Calculations on Pt6Ag2Zn (space group Fmmm, No. 69) (biaxially strained by +3.6% in the (001) plane) with PET-OMAD-S (machine-learned potential) yield an average volume per atom of 15 Å³ per atom. Calculations on AgCd2AlTe4 (space group I-42m, No. 121) with r2SCAN yield an average volume per atom of 33 Å³ per atom. With HSE06, we obtain for γ-TaNO (biaxially strained by +1.6% in the (100) plane) an average volume per atom of 14 Å³ per atom. When unstrained TaNO (C2/m) is measured, the volume is 13.51 Å³/atom (diffraction). With rev-vdW-DF2, we obtain for Mo4Se3Te5 (space group Cm) an average volume per atom of 24 Å³ per atom. Calculations on Ba2PtHgN (space group P4/mmm, No. 123) with r2SCAN+SOC yield an average volume per atom of 26 Å³ per atom. Calculations on PbB2HfO6 (space group R-3) with MACE-MPA-0 (machine-learned potential) yield an average volume per atom of 13 Å³ per atom. With r2SCAN+D3(BJ), we obtain for CS14 (space group R-3m, No. 166) (P = 0.5 GPa) an average volume per atom of 24 Å³ per atom. In the lab, CS14 (R-3m) at ambient pressure shows a volume of 25.30 Å³/atom (diffraction). With PBEsol, we obtain for La2Zr2O7 (space group C2/m) (+1.5% biaxial strain in the (001) plane) an average volume per atom of 18 Å³ per atom. In experiments on unstrained La2Zr2O7 (Fd-3m), the volume is 14.26 Å³/atom (diffraction). Calculations on Na2IrF6 (sodium hexafluoroiridate(IV)) (space group P-31m, No. 162) with MACE-MPA-0 (machine-learned potential) yield an average volume per atom of 14 Å³ per atom. With r2SCAN, we obtain for RbKH2S2O6 (space group P1) an average volume per atom of 14 Å³ per atom. Calculations on CoAu2CuGe2 (space group Immm, No. 71) with PET-OMat-S (machine-learned potential) yield an average volume per atom of 16 Å³ per atom. With PBEsol, we obtain for Sr2Cu2O5 (space group Pbam, No. 55) an average volume per atom of 12 Å³ per atom. With r2SCAN+rVV10, we obtain for Fe7Sn7F34 (space group C2/m, No. 12) (remark: not the ground state) an average volume per atom of 14 Å³ per atom. Calculations on SrPt4O8 (space group R-3m, No. 166) with CHGNet 0.3.0 (machine-learned potential) yield an average volume per atom of 16 Å³ per atom. Calculations on A15 Ta3Au (-2.4% [110] uniaxial strain) with PBEsol yield an average volume per atom of 17 Å³ per atom. Measurements on unstrained Ta3Au (Pm-3n) find a volume of 17.78 Å³/atom (diffraction). Calculations on TeO2 (tellurium dioxide) (space group P-42_1m, No. 113) with rev-vdW-DF2 yield an average volume per atom of 17 Å³ per atom. In experiments on TeO2 (P41212), the volume is 14.66 Å³/atom (diffraction). With MACE-MPA-0 (machine-learned potential), we obtain for TiV2W (space group Immm, No. 71) (biaxially strained by -1% in the (100) plane) an average volume per atom of 15 Å³ per atom. Calculations on cubic tantalum carbide (+0.8% [110] uniaxial strain) with HSE06 yield an average volume per atom of 11 Å³ per atom. When unstrained TaC (Fm-3m) is measured, the volume is 11.04 Å³/atom (diffraction). Calculations on Ag2CoGeSe4 (space group Pmn21) with r2SCAN (remark: not the ground state) yield an average volume per atom of 24 Å³ per atom. Calculations on Ca2CoPt3 (space group R-3m) with MACE-MPA-0 (machine-learned potential) (remark: not the ground state) yield an average volume per atom of 18 Å³ per atom. With PBEsol, we obtain for Mn2GaS4 (space group Fd-3m) (remark: not the ground state) an average volume per atom of 18 Å³ per atom. With PET-OMAD-S (machine-learned potential), we obtain for ordered RbO2I0.25Cl0.75 (space group Imm2, No. 44) (+2% [010] uniaxial strain) an average volume per atom of 20 Å³ per atom. Calculations on Be5Fe (space group F-43m, No. 216) with PET-OMat-S (machine-learned potential) yield an average volume per atom of 8 Å³ per atom. With r2SCAN+rVV10, we obtain for PbS3 (space group P2_1/m, No. 11) (P = 3 GPa) an average volume per atom of 23 Å³ per atom. Calculations on Ca8Pd6CuAg (space group Fmm2, No. 42) with PBEsol yield an average volume per atom of 23 Å³ per atom. With rVV10, we obtain for C7H7BrO4 (space group P-1, No. 2) an average volume per atom of 10 Å³ per atom. Calculations on NpS2 (space group P4/nmm) with MACE-MPA-0 (machine-learned potential) yield an average volume per atom of 20 Å³ per atom. Calculations on Gd3Pb7 (space group Cmmm, No. 65) with HSEsol yield an average volume per atom of 28 Å³ per atom. Calculations on BaIrPb (space group P4/nmm, No. 129) with r2SCAN yield an average volume per atom of 30 Å³ per atom. Calculations on K2UBr6 (space group Fm-3m, No. 225) with r2SCAN yield an average volume per atom of 36 Å³ per atom. Calculations on ordered SrPdGe0.5Si0.5 (space group P4mm, No. 99) with r2SCAN yield an average volume per atom of 23 Å³ per atom. With PBEsol, we obtain for Ti3HfCN3 (space group P4/mmm, No. 123) (+1.5% [110] uniaxial strain) an average volume per atom of 10 Å³ per atom.